First-principles data

BaCa3Se4 (space group Cmmm) was studied in LDA, where its calculated E<sub>g</sub> equals 1.8 eV. RuI<sub>3</sub> (ruthenium(III) iodide) (space group P6<sub>3</sub>/mcm, No. 193) was studied in vdW-DF-C09, where its density of states within about 0.2 eV of the Fermi energy equals 0.941 states/eV per atom. Ti<sub>4</sub>Ir<sub>2</sub>Si<sub>3</sub>Ge (space group Imma, No. 74) was studied in PBEsol, where its density of states within about 0.4 eV of the Fermi energy equals 0.562 states/eV per atom and its ΔE relative to the Amm2 configuration equals 3.409 meV atom⁻¹. Within MACE-MPA-0 (machine-learned potential), Pb<sub>2</sub>ZrSnO<sub>6</sub> (space group P4/mmm, No. 123) is found to have an average volume per atom of 14 Å³ per atom. Within r2SCAN+rVV10, Sn<sub>3</sub>Mo<sub>2</sub>SSe<sub>9</sub> (space group P3m1, No. 156) is found to have a density of states within about 0.4 eV of the Fermi energy of 0.331 states/eV per atom. Within MS-B86bl, Zr4PbCdC2 (space group P-6m2) is found to have a ΔH<sub>f</sub> of -0.7 eV per atom. Within PBEsol, Mg<sub>5</sub>Ni<sub>3</sub>O<sub>8</sub> (space group R-3m, No. 166) (parallel spins) is found to have a magnetic moment per atom of 0.4 μB per atom. V<sub>2</sub>W<sub>2</sub>Mo<sub>3</sub> (space group C2/m, No. 12) ((001) plane strained biaxially by -0.75%) was studied in r2SCAN, where its calculated E<sub>g</sub> equals 0.0 eV. Pt<sub>3</sub>Cu<sub>7</sub> (space group Amm2, No. 38) was studied in MACE-MPA-0 (machine-learned potential), where its Voigt–Reuss–Hill shear modulus equals 56.09 GPa, its polycrystalline Young's modulus (Hill) equals 150.9 GPa, its polycrystalline Poisson's ratio ν (Hill average) equals 0.345, its polycrystalline longitudinal elastic wave velocity v<sub>l</sub> equals 4.268 km s⁻¹, its v<sub>t</sub> (polycrystal) equals 2.077 km s⁻¹ and its Debye temperature Θ<sub>D</sub> from the average sound velocity equals 294.3 K. ordered As<sub>2</sub>Te<sub>1.5</sub>S<sub>1.5</sub> (space group Cm, No. 8) ((001) plane strained biaxially by -1.2%) was studied in HSE06+D3, where its average volume per atom equals 25 Å³ per atom. Within WC, Ruddlesden–Popper Sr<sub>3</sub>V<sub>2</sub>O<sub>7</sub> (at 4.5 GPa) is found to have a density of states within about 0.4 eV of the Fermi energy of 0.308 states/eV per atom, a spin polarisation near the Fermi level of 3.38 % and a highest spin moment of any atom of 0.086 μB. Within PBEsol, Nb<sub>4</sub>CoPt<sub>3</sub>Al<sub>4</sub> (space group Pm, No. 6) (-0.8% [010] uniaxial strain) is found to have a density of states within about 0.4 eV of the Fermi energy of 0.618 states/eV per atom, an energy relative to the unstrained structure of 0.217 meV atom⁻¹ and a uniaxial stress σ (positive in tension) of -0.655 GPa. Within PBEsol+D3(BJ), C<sub>3</sub>H<sub>12</sub>GaN (space group R3m, No. 160) (at 8 GPa) is found to have a calculated smallest valence-to-conduction band gap at the same k-point of 5.072 eV. Within r2SCAN+D3(BJ), ScOF (scandium oxyfluoride) (space group Pmmn, No. 59) is found to have an average volume per atom of 11 Å³ per atom. Experiment gives ScOF (P21/c) a volume of 11.46 Å³/atom (diffraction). Within BEEF-vdW, Mn<sub>3</sub>Ir (space group Pm-3m, No. 221) (remark: doubtful: the cell is unstable against strain in DFT) is found to have a compression modulus of 250 GPa. AuAg<sub>4</sub> (space group I4/m, No. 87) was studied in r2SCAN, where its C<sub>33</sub> equals 134.9 GPa, its C<sub>44</sub> equals 43.14 GPa, its polycrystalline Poisson's ratio ν (Hill average) equals 0.377, its polycrystalline longitudinal elastic wave velocity v<sub>l</sub> equals 3.549 km s⁻¹, its v<sub>t</sub> (polycrystal) equals 1.576 km s⁻¹ and its Debye temperature Θ<sub>D</sub> from the average sound velocity equals 204.6 K.